Benchmark for bcc Fe (Im-3m)

C11: expt.: 230 GPa (single crystal, 300 K); 226 GPa (α, 298 K) | calculated: r²SCAN+rVV10 229.9 GPa; DFT-PBEsol 323.5 GPa; DFT (LDA) 361.6 GPa; rSCAN 229.4 GPa; optB88-vdW 296.1 GPa; CHGNet 0.3.0 (machine-learned potential) 111.3 GPa; optB86b-vdW 298.1 GPa; AM05 306.7 GPa; PET-OMat-S (machine-learned potential) 203.6 GPa; PBE+D3 309 GPa; DFT (r2SCAN) 227.3 GPa; RPBE 244.7 GPa; DFT-PBE 278.1 GPa; SCAN 191 GPa
Volume: expt.: 11.84 Å³/atom (diffraction) | calculated: DFT (r2SCAN) 11.75 Å³/atom; PW91 11.31 Å³/atom; r²SCAN+rVV10 11.62 Å³/atom; MEAM (force field) 11.74 Å³/atom; SCAN 11.56 Å³/atom; SevenNet-l3i5 (machine-learned potential) 11.48 Å³/atom; revPBE+D3 11.02 Å³/atom; vdW-DF-cx 10.92 Å³/atom; CHGNet 0.3.0 (machine-learned potential) 11.54 Å³/atom; hybrid DFT (HSE06) 12.34 Å³/atom; PBE+D3 11.05 Å³/atom; DFT-PBE 11.4 Å³/atom; DFT (LDA) 10.47 Å³/atom; DFT-PBEsol 10.83 Å³/atom
Mean speed of sound: expt.: 3.488 km/s (Debye velocity from nuclear resonant inelastic x-ray scattering); 3.47 km/s (polycrystal, 300 K, nuclear resonant inelastic X-ray scattering) | calculated: DFT (r2SCAN) 3.26 km/s
Resistivity at 300 K: expt.: 10 μΩ cm (bcc, 273 K) | calculated: DFT-PBEsol 5.9 μΩ cm; phonons alone in PBEsol, with the spins held in order, at 300 K 5.92 μΩ cm
Shear modulus: expt.: 81.6 GPa (bcc); 82 GPa (α bcc) | calculated: revTPSS 99.19 GPa; DFT-PBE 84.3 GPa; vdW-DF2 63.2 GPa; DFT (LDA) 117.4 GPa; r²SCAN+rVV10 69.2 GPa; rSCAN 61.93 GPa; revPBE 72.51 GPa; DFT (r2SCAN) 66.5 GPa; BLYP 62.71 GPa; SevenNet-l3i5 (machine-learned potential) 56.67 GPa; r²SCAN+D3 68.7 GPa; SCAN 24.04 GPa; AM05 99.42 GPa; DFT-PBEsol 102.5 GPa
Longitudinal speed of sound: expt.: 5950 m/s, or 5.95 km/s (298 K, electrolytic iron); 5957 m/s, or 5.957 km/s (293 K); 5.85 km/s (polycrystal, 293 K) | calculated: RPBE 5.799 km/s; revTPSS 6.499 km/s; MEAM (force field) 6.043 km/s; DFT-PBE 6.117 km/s; EAM (force field) 5.892 km/s; DFT (LDA) 6.796 km/s; optB88-vdW 6.109 km/s; SCAN 5.077 km/s; DFT-PBEsol 6.513 km/s; r²SCAN+D3 5.86 km/s; BLYP 5.71 km/s; DFT (r2SCAN) 5.832 km/s; SevenNet-l3i5 (machine-learned potential) 4.704 km/s; rev-vdW-DF2 6.31 km/s